First-principles data

Crystal  Space group  System  Theory  Remark  Result  measured
NiPSe₂S  -  free-standing 2D crystal  DFT-r2SCAN  not the ground state  largest local magnetic moment (spin contribution) 1.347 Bohr magnetons  -
hexagonal Pd₄ZrSi  P6̄  -  DFT-PBEsol  -  theoretical E_gap 0.00 eV  -
monoclinic germanium phosphide  C2/m  free-standing 2D crystal, 2-layer stack  HSE06@PBE  -  theoretical direct band gap 1.553 eV  bulk GeP (C2/m): band gap 0.9 eV
orthorhombic TiIrSi₂  Pmc2₁  -  DFT-PBE  -  heat of formation -0.51 eV/atom  -
Ni2CuAu5  P2/m  -  DFT (LDA)  -  mixing energy relative to NiCu₃ and NiAu₃ in the R3̄m structure 19.96 meV atom⁻¹  -
Zr2Se3S  Cm  sheet, 2 layers  PBE+D3(BJ)  -  avg. NN distance r_NN 2.620 Å; thickness excluding van der Waals radii 9.245 Å; average interlayer spacing 6.003 Å  -
hexagonal MgCd₂Se₃(101̄0) surface  P6₃mc  7.5 Å thick film  revPBE  -  VBM depth below vacuum 5.79 eV  -
B20 AuBe  -  -  DFT-PBE  doubtful: the average over energy may be far from the value at the Fermi level itself, and can even change the other way  electronic density of states near the Fermi level (within about 0.4 eV) 0.211 states/eV per atom  -
α-silicon nitride  -  -  PET-OMat-S+D3(BJ) (machine-learned potential)  -  heat of formation -1.28 eV/atom  formation enthalpy -828.7 kJ/mol (powder, 298.15 K, fluorine combustion calorimetry)
tetragonal ordered Sn₀.₅Ge₀.₅O₂(1 0 0) surface  P4̄2₁m  9.2 Å thick film  DFT-PBE  -  theoretical E_gap 1.56 eV  -
cubic rubidium auride(1 1 0) surface  Pm3̄m  11.9 Å thick film  vdW-DF-C09  -  E_vac − E_CBM 1.92 eV  -
CoCuAl  F-43m  (110) surface, 5.9 Å film  DFT-PBE  doubtful  work function φ 4.45 eV  -
orthorhombic BC₂As  Pmm2  neutral boron vacancy defect, +1% biaxial (100) strain, 32-atom supercell, elemental reference states  PET-MAD-S 1.6 (machine-learned potential)  -  formation enthalpy 0.42 eV  -
MgZnO2  P-4m2  neutral O vacancy, 32-atom cell, from the pure elements  DFT-PBE  doubtful: it includes the strain energy of another functional's geometry  formation enthalpy 4.44 eV  -
cubic ordered BaTi₀.₅Zr₀.₅O₃  Fm3̄m  bismuth dopant on a zirconium site, 1 out of 4  DFT-PBEsol  doubtful  theoretical widest DOS gap near the Fermi level E_F 0.446 eV  undoped BaTi0.5Zr0.5O3 (alloy, Pm-3m): band gap 3.3 eV (diffuse reflectance)
rhombohedral ordered Al₁.₅Ga₀.₅O₃  R3  -  DFT-PBE  -  theoretical E_gap 4.53 eV  Al1.5Ga0.5O3 (alloy, R-3c): band gap 7.88 eV (film, XPS energy-loss onset)
zinc-blende boron phosphide(1 1 0) surface  F4̄3m  9.6 Å thick film  DFT-HSE06  -  VBM depth below vacuum 6.13 eV  -
trigonal ordered Hf₀.₅Ti₀.₅S₂  P3̄m1  tin dopant on a titanium site, 1 out of 4  DFT (LDA)  doubtful: it includes the strain energy of another functional's geometry  substitution energy E_sub 3.18 eV  -
hexagonal TaSiC₂  P6₃mc  -  DFT-PBEsol  without LO-TO splitting  maximum zone-center phonon frequency (no LO-TO splitting) 711 cm^-1  -
trigonal MoSi₂C₃  P3m1  -  DFT-PBEsol  -  electronic density of states near the Fermi level (within about 0.4 eV) 0.344 states/eV per atom  -
triclinic WMo₂AlN₄  P1  -  DFT-PBE  -  unit-cell parameter a 3.090 Å; unit cell dimension b 5.844 Å; lattice parameter c 6.350 Å  -
tetragonal MgIn₃(1 0 0) surface  I4/mmm  9.2 Å thick film  DFT-PBE  -  surface energy per unit area 0.45 J/m2  -
Ti2HfCN2  Imm2  (010) surface, 4.3 Å film  DFT-PBEsol  -  work function φ 2.78 eV  -
cubic Li₃BaGaTe₄  P4̄3m  neutral lithium vacancy defect, periodic cell with 36 atoms  DFT-PBEsol  -  theoretical widest DOS gap near the Fermi level E_F 0.847 eV; theoretical electronic gap between occupied and empty levels 0.000 eV  -
GdN  -  (001) film, about 12 Å thick, with Y for the outermost Gd  DFT (LDA)  -  net magnetic moment μ 2.10 Bohr magnetons per atom  -
orthorhombic ordered Ta₀.₂₅Nb₀.₇₅C  Pmm2  titanium dopant on a tantalum site, 1 out of 4  DFT-PBEsol  -  electronic density of states near the Fermi level (within about 0.4 eV) 0.244 states/eV per atom  -
monoclinic CoFe  C2/m  -  DFT-PBE  -  electronic density of states near the Fermi level (within about 0.2 eV) 0.834 states/eV per atom; spin polarization near the Fermi level -64.03 %; largest local magnetic moment (spin contribution) 2.630 Bohr magnetons  Fe0.5Co0.5 (alloy): ordered moment 2.9 μB (for Fe, neutron diffraction)
monoclinic ordered Na₀.₅Li₀.₅Ta₀.₅Nb₀.₅O₃  C2  neutral sodium self-interstitial, periodic cell with 30 atoms  DFT-PBE  -  maximum change in position of a host atom 0.189 Å  -
GaAl2PAs2  P3m1  (11-20) surface, 7.9 Å film  DFT-PBEsol  -  E_vac − E_CBM 4.31 eV  -
cubic NaSn₃  Pm3̄m  -  DFT-PBEsol  -  theoretical E_gap 0.00 eV  -
hafnium  -  film, in (101̄0) orientation,, thickness ~11 Å, W replacing the outermost Hf atoms  DFT-r2SCAN  -  electronic density of states near the Fermi level (within about 0.2 eV) 1.311 states/eV per atom  -
In3Al2GaN6  C2/m  -  DFT-PBE  -  density 6.988 g/cm^3; avg. NN distance r_NN 2.160 Å; unit-cell parameter a 5.419 Å; unit cell dimension b 9.381 Å; lattice parameter c 5.471 Å; angle β between the conventional lattice vectors a and c 109.3 deg  -